First-principles data

Calculations on rhombohedral BaO$_{3}$Ti with LDA yield a theoretical smallest direct gap of 2.380 eV. As measured, BaO3Ti (tetragonal, P4mm) has a smallest direct gap of 3.13 eV (single crystal, 298 K, from k^2 extrapolation, optical absorption edge).
Calculations on chalcopyrite CuGaSe$_{2}$ (-1.6% (001) biaxial strain) with PBEsol yield an energy relative to the unstrained cell of 3.059 meV/atom and a mean in-plane stress, positive in tension of -1.397 GPa.
Calculations on SnHfO4 [P-421m] (-3% uniaxial strain along [110]) with r²SCAN+rVV10 yield an electron effective mass of 0.44 electron masses.
Calculations on LaYAu2Bi4 [P4mm] (+2% uniaxial strain along [100], other dimensions held) with PBEsol yield a mean distance to the nearest neighbour of 3.114 Å, a shortest distance from Bi to its first shell of neighbours of 2.944 Å and a longest distance from Bi to its first shell of neighbours of 3.918 Å.
With PBEsol, we obtain for B2 MgAg [Pm-3m] a density of states within about 0.2 eV of the Fermi level of 0.288 states/eV per atom and a mean Fermi velocity of 12.60 10⁵ m/s.
With PBEsol, we obtain for rock-salt CsCl [Fm-3m] (+0.5% uniaxial strain along [111]) a mean electronic relative permittivity of 2.498, a long-wavelength refractive index (mean over directions) of 1.581 and a birefringence (extraordinary less ordinary index) of 0.000. When unstrained CsCl (B1, Fm-3m) is measured, the refractive index is 1.534 (at 589 nm, high-temperature form). When unstrained CsCl (CsCl type, Pm-3m) is measured, the electronic permittivity is 2.6 (infrared reflectivity oscillator fit).
With PBE, we obtain for O$_{2}$Si [No. 141] (-2.4% axial strain along [100] at fixed cross-section) (remark: without LO-TO splitting) a highest zone-center phonon of 979 cm⁻¹. When unstrained O2Si (rutile (stishovite), P42/mnm) is measured, the highest zone-centre phonon is 967 cm⁻¹ (Raman scattering).
Calculations on Ag2Ni3Sn2 [C2/m] (+1.5% uniaxial strain along [010]) with PET-OMat-S (machine-learned potential) yield an energy relative to the unstrained cell of 0.731 meV/atom and a uniaxial stress, positive in tension of 0.969 GPa.
Calculations on C$_{2}$SiW [No. 156] (-2% (0001) biaxial strain) with SevenNet-0 (machine-learned potential) yield an energy relative to the unstrained cell of 8.491 meV/atom and a mean in-plane stress, positive in tension of -6.251 GPa.
With PBEsol, we obtain for CoMnNi$_{6}$ [No. 25] (+2% axial strain along [010] at fixed cross-section) a magnetic moment of 1.1 μB per atom.
Calculations on CSi [No. 194] with GFN1-xTB (tight binding) yield a theoretical smallest direct gap of 2.187 eV. Experiment gives CSi (cubic, F-43m) a smallest direct gap of 6.0 eV (300 K).
With GFN1-xTB (tight binding), we obtain for CoSi [Fm-3m] a volume of 13 Å³ per atom.
With PBE, we obtain for GaInN$_{3}$Sc [No. 44] a formation energy of -0.5 eV per atom.
With PBEsol, we obtain for HfZrNbN3 [Imm2] (-2% uniaxial strain along [100]) a density of states within about 0.2 eV of the Fermi level of 0.324 states/eV per atom, an energy relative to the unstrained cell of 5.364 meV/atom and a uniaxial stress, positive in tension of -7.694 GPa.
With PBE, we obtain for Fe$_{9}$NiPt$_{2}$ [No. 123] a spin polarisation near the Fermi level of -56.72 % and a largest spin moment on one atom of 2.840 μB.
With r²SCAN+rVV10, we obtain for Br$_{2}$H$_{4}$MnO$_{2}$ [No. 12] (uniaxial [010] strain of +2%) (remark: not the ground state) a magnetic moment of 0.6 μB per atom.
Calculations on δ′-NTi$_{2}$ (+0.75% (001) biaxial strain) with PET-OMat-S (machine-learned potential) yield a volume of 13 Å³ per atom. In the lab, unstrained NTi2 (I41/amd) shows a volume of 12.58 Å³/atom (diffraction).
With PBE, we obtain for LaMoN$_{3}$ [No. 99] a lattice constant a of 3.885 Å, a lattice constant c of 4.623 Å, a density of 6.589 g/cm³ and a mean distance to the nearest neighbour of 2.014 Å.
With PBE, we obtain for FeSi-type RuSi [P213] (-0.75% biaxial strain in the (001) plane) a theoretical band gap of 0.2 eV. Experimentally, unstrained RuSi (P213) has a band gap of 0.31 eV (activated resistivity).
With MACE-MPA-0 (machine-learned potential), we obtain for A15 Nb$_{3}$Pt [No. 223] a formation energy of -0.4 eV per atom.
With PBEsol, we obtain for Cl$_{12}$InK$_{4}$Ta [No. 166] a formation energy of -1.7 eV per atom.
With PBEsol0, we obtain for anatase O$_{2}$Ti [No. 141] (initially C2/c) a theoretical smallest direct gap of 4.677 eV. Experimentally, it has a smallest direct gap of 3.5 eV (anatase).
Calculations on Ge$_{3}$S$_{2}$SnTe$_{2}$ [No. 123] (pressure: 1 GPa) with PET-OMAD-S (machine-learned potential) yield a volume of 24 Å³ per atom.
Calculations on Al$_{2}$As$_{5}$Ga$_{4}$N [No. 156] with MACE-MPA-0 (machine-learned potential) yield a volume of 22 Å³ per atom.